[r²SCAN] ordered Ga₀.₄Al₀.₆N in I4/mmm, no. 139: mean atomic volume = 8.7 A^3/atom
[HSE] W₈Cr in I4/mmm, no. 139: DOS within ~0.2 eV of E_F = 0.315 states/eV per atom
[SOGGA11] CsCl-type cobalt aluminide: DOS within ~0.4 eV of E_F = 0.560 states/eV per atom
[r²SCAN] Zr₃NbC₄ in Cmmm, no. 65, neutral Zr vacancy (site 1 of 2), 32-atom simulation cell: DOS within ~0.4 eV of E_F = 0.218 states/eV per atom
[r²SCAN] Ca₂LaInSeS₃ in Pm, no. 6: density ρ = 4.012 g/cc, ⟨d_NN⟩ = 2.881 Å, lattice constant a = 7.206 Å, lattice constant b = 4.199 Å, lattice constant c = 7.346 Å, conventional-cell β = 108.6 degrees
[r2SCAN+rVV10] SrZnOTe in Cmc2₁, no. 36 (remark: doubtful: it includes the strain energy of another functional's geometry): heat of formation = -1.80 eV atom⁻¹
[GGA-PBEsol] Mg₂Zr₂Zn, (001) thin film, about 10 Å thick, orientation given in the ordered crystal's axes, with indium in place of the outermost magnesium: WF = 4.10 eV
[optB88-vdW] La2Pt2SbP in P3m1, (11-20) surface, 4.4 Å film: electron affinity = 3.15 eV
[r2SCAN+rVV10] CoPt₃Cu₄ in P1̄, no. 2: magnetization M = 0.27 μB/atom
[r²SCAN] La2Fe2Al2C in C2/m: mean atomic volume = 19.1 A^3/atom
[MACE-MPA-0 (machine-learned potential)] Ca2SnS2O2 in Pbam: incompressibility = 74 GPa
[r²SCAN] Mg₅CdS₆(010) surface in C2/m, no. 12, 5.5-Å-thick slab: calculated band gap E_g = 0.84 eV
[GGA-PBEsol] ZnRhF₆(101̄0) surface in R3̄, no. 148, 7.2-Å-thick slab: WF = 7.89 eV
[vdW-DF-C09] HfTiMoNi(110) surface in P4mm, no. 99, 6.7-Å-thick slab: E_surf = 2.64 J/m2
[r²SCAN] FeCo₂Ga in Fm3̄m, no. 225, substitutional Mo impurity at the Fe site, substituted fraction x = 1/8: energy of substitution = 0.79 eV
[HISS] Ca₃ZnAl₃Ge₂(101̄0) surface in P6̄2m, no. 189, 12.1-Å-thick slab: calculated band gap E_g = 0.00 eV
[HSE] δ-Pd2Al3 in P-3m1, (11-20) surface, 6.3 Å film (remark: doubtful: the k-mesh, or the interpolation on it, may be too coarse): DOS within ~0.2 eV of E_F = 0.386 states/eV per atom
[v2-sregTM] HfAs in R3m: DOS within ~0.4 eV of E_F = 0.286 states/eV per atom
[DFT-LDA] ordered GaP₀.₈Sb₀.₂(100) surface in I4̄, no. 82, 17.6-Å-thick slab (remark: doubtful: it includes the strain energy of another functional's geometry): E_surf = 1.19 J/m2
[PET-OMAD-S (machine-learned potential)] ordered Mg₀.₂₅Zn₀.₇₅S(010) surface in Cm, no. 8, 5.8-Å-thick slab: E_surf = 0.50 J/m2
[r²SCAN] Ag4Br3I in I-42m, neutral Ag vacancy, 32-atom cell: calculated widest gap in the density of states around E_F = 1.764 eV, calculated E_gap (HOMO-LUMO) = 0.000 eV [measured: undoped AgBr0.75I0.25 (alloy, Fm-3m): band gap 2.45 eV (4.2 K, analysis of the indirect optical absorption edge)]
[GGA-PBEsol] Hf4InGa in P4/mcc, neutral Hf-on-Ga antisite, 24-atom cell: DOS within ~0.4 eV of E_F = 0.835 states/eV per atom
[optB88-vdW] Ru₂Al₃ in I4/mmm, no. 139: DOS within ~0.2 eV of E_F = 0.259 states/eV per atom
[DFT-LDA] Cu₃AlTe₄ in I4̄2m, no. 121: DOS within ~0.4 eV of E_F = 0.562 states/eV per atom